First-principles data

Calculations on Rh2O3(III)-type In$_{2}$O$_{3}$ with HSE yield an optical dielectric constant of 4.28, a refraction index of 2.07, a birefringence of 0.024, a reflectivity below the band gap of 0.121 and an electronic polarizability α$_{e}$ of 7.81 Å³ per formula unit. When In2O3 (Ia-3) is measured, the electronic permittivity is 3.95 and the refractive index is 2.0778 (at 643.8 nm, minimum-deviation prism).
Calculations on MgZn2S3 [Cmc21] with r²SCAN yield an optical dielectric constant of 4.77, an ionic dielectric constant ε$_{ion}$ of 2.93, a refraction index of 2.18, a birefringence of 0.025, a reflectivity below the band gap of 0.138 and an electronic polarizability α$_{e}$ of 16.4 Å³ per formula unit.
With HSE, we obtain for Gd$_{2}$Zn(SO$_{4}$)$_{2}$(TeO$_{3}$)$_{2}$ [P-1] an optical dielectric constant of 3.19, a refraction index of 1.79, a birefringence of 0.099, a reflectivity below the band gap of 0.079 and an electronic polarizability α$_{e}$ of 29.4 Å³ per formula unit.
Calculations on K$_{2}$TiSi$_{3}$O$_{9}$ [R3] with r²SCAN yield an optical dielectric constant of 2.81, an ionic dielectric constant ε$_{ion}$ of 7.02, a refraction index of 1.68, a birefringence of 0.056, a reflectivity below the band gap of 0.064 and an electronic polarizability α$_{e}$ of 19.3 Å³ per formula unit.
Calculations on half-Heusler YPdSb [F-43m] with r²SCAN yield an optical dielectric constant of 15.7, an ionic dielectric constant ε$_{ion}$ of 2.31, a refraction index of 3.96, a birefringence of 0.000, a reflectivity below the band gap of 0.356 and an electronic polarizability α$_{e}$ of 14.1 Å³ per formula unit.
Calculations on Na3AgO2 [Ibam] with HSE yield an optical dielectric constant of 3.46, a refraction index of 1.86, a birefringence of 0.119, a reflectivity below the band gap of 0.090 and an electronic polarizability α$_{e}$ of 9.31 Å³ per formula unit.
With HSE, we obtain for Ca$_{2}$LaSbO$_{6}$ [P2$_{1}$/c] an optical dielectric constant of 3.61, a refraction index of 1.90, a birefringence of 0.040, a reflectivity below the band gap of 0.096 and an electronic polarizability α$_{e}$ of 15.6 Å³ per formula unit.
With r²SCAN and r²SCAN+rVV10, we obtain for CsAu$_{3}$S$_{2}$ [P-3m1] an optical dielectric constant of 5.58, an ionic dielectric constant ε$_{ion}$ of 1.98, a refraction index of 2.36, a birefringence of 0.417, a reflectivity below the band gap of 0.164 and an electronic polarizability α$_{e}$ of 24.1 Å³ per formula unit.
With HSE, we obtain for AgCN [R3m] an optical dielectric constant of 3.35, a refraction index of 1.83, a birefringence of 0.329, a reflectivity below the band gap of 0.086 and an electronic polarizability α$_{e}$ of 5.27 Å³ per formula unit. Experimentally, it has a refractive index of 1.94 (at 589 nm, along c, 298 K).
Calculations on Ca(PF$_{6}$)F [P-1] with HSE yield an optical dielectric constant of 1.97, a refraction index of 1.41, a birefringence of 0.016, a reflectivity below the band gap of 0.028 and an electronic polarizability α$_{e}$ of 6.21 Å³ per formula unit.
With HSE, we obtain for Pb$_{2}$(PO$_{4}$)I [P2$_{1}$/c] an optical dielectric constant of 4.23, a refraction index of 2.06, a birefringence of 0.133, a reflectivity below the band gap of 0.120 and an electronic polarizability α$_{e}$ of 20.1 Å³ per formula unit.
Calculations on CuTaO$_{3}$ [C2/m] with r²SCAN yield an optical dielectric constant of 4.90, an ionic dielectric constant ε$_{ion}$ of 7.91, a refraction index of 2.21, a birefringence of 0.215, a reflectivity below the band gap of 0.143 and an electronic polarizability α$_{e}$ of 9.27 Å³ per formula unit.
With PBEsol+U, we obtain for Co3O4 [Fd-3m] an optical dielectric constant of 8.13, an ionic dielectric constant ε$_{ion}$ of 2.99, a refraction index of 2.85, a birefringence of 0.000, a reflectivity below the band gap of 0.231 and an electronic polarizability α$_{e}$ of 10.9 Å³ per formula unit.
Calculations on KSbP$_{2}$Se$_{6}$ [P2$_{1}$] with r²SCAN and r²SCAN+rVV10 yield an optical dielectric constant of 6.74, an ionic dielectric constant ε$_{ion}$ of 5.18, a refraction index of 2.60, a birefringence of 0.105, a reflectivity below the band gap of 0.197 and an electronic polarizability α$_{e}$ of 43.1 Å³ per formula unit.
With r²SCAN and r²SCAN+rVV10, we obtain for WMoTeSe$_{3}$ [P-6m2] an optical dielectric constant of 13.3, an ionic dielectric constant ε$_{ion}$ of 0.46, a refraction index of 3.65, a birefringence of 1.424, a reflectivity below the band gap of 0.325 and an electronic polarizability α$_{e}$ of 25.1 Å³ per formula unit.
Calculations on zircon TbVO$_{4}$ with r²SCAN yield an optical dielectric constant of 3.98, an ionic dielectric constant ε$_{ion}$ of 6.90, a refraction index of 2.00, a birefringence of 0.193, a reflectivity below the band gap of 0.110 and an electronic polarizability α$_{e}$ of 9.59 Å³ per formula unit.
With r²SCAN and r²SCAN+rVV10, we obtain for orthorhombic CaCl$_{2}$ [Pnnm] an optical dielectric constant of 2.71, an ionic dielectric constant ε$_{ion}$ of 3.76, a refraction index of 1.65, a birefringence of 0.025, a reflectivity below the band gap of 0.060 and an electronic polarizability α$_{e}$ of 7.11 Å³ per formula unit. As measured, CaCl2 (Pnnm) has a refractive index of 1.605 (hydrophilite, at 589 nm).
Calculations on BaAl4O7 [Pmn21] with HSE yield an optical dielectric constant of 2.72, a refraction index of 1.65, a birefringence of 0.010, a reflectivity below the band gap of 0.060 and an electronic polarizability α$_{e}$ of 14.1 Å³ per formula unit.
Calculations on MgMnVF6 [P42nm] with r²SCAN+U and HSE06 yield an optical dielectric constant of 2.20, an ionic dielectric constant ε$_{ion}$ of 3.24, a refraction index of 1.48, a birefringence of 0.027, a reflectivity below the band gap of 0.038 and an electronic polarizability α$_{e}$ of 7.48 Å³ per formula unit.
With r²SCAN+U and HSE06, we obtain for FeSiP$_{3}$O$_{11}$ [R-3c] an optical dielectric constant of 2.72, an ionic dielectric constant ε$_{ion}$ of 3.63, a refraction index of 1.65, a birefringence of 0.008, a reflectivity below the band gap of 0.060 and an electronic polarizability α$_{e}$ of 17.1 Å³ per formula unit.
With HSE, we obtain for Bi2TiO5 [Cmc21] an optical dielectric constant of 4.81, a refraction index of 2.19, a birefringence of 0.010, a reflectivity below the band gap of 0.140 and an electronic polarizability α$_{e}$ of 16.6 Å³ per formula unit.
With HSE, we obtain for PtScF$_{6}$ [P-1] an optical dielectric constant of 2.64, a refraction index of 1.62, a birefringence of 0.089, a reflectivity below the band gap of 0.057 and an electronic polarizability α$_{e}$ of 9.34 Å³ per formula unit.
Calculations on C$_{4}$H$_{6}$FKN$_{2}$O$_{6}$S [P-1] with r²SCAN and r²SCAN+rVV10 yield an optical dielectric constant of 2.46, an ionic dielectric constant ε$_{ion}$ of 2.03, a refraction index of 1.57, a birefringence of 0.123, a reflectivity below the band gap of 0.049 and an electronic polarizability α$_{e}$ of 16.5 Å³ per formula unit.
With r²SCAN, we obtain for K2Pb(OH)6 [R-3] an optical dielectric constant of 2.91, an ionic dielectric constant ε$_{ion}$ of 4.36, a refraction index of 1.70, a birefringence of 0.046, a reflectivity below the band gap of 0.068 and an electronic polarizability α$_{e}$ of 15.2 Å³ per formula unit.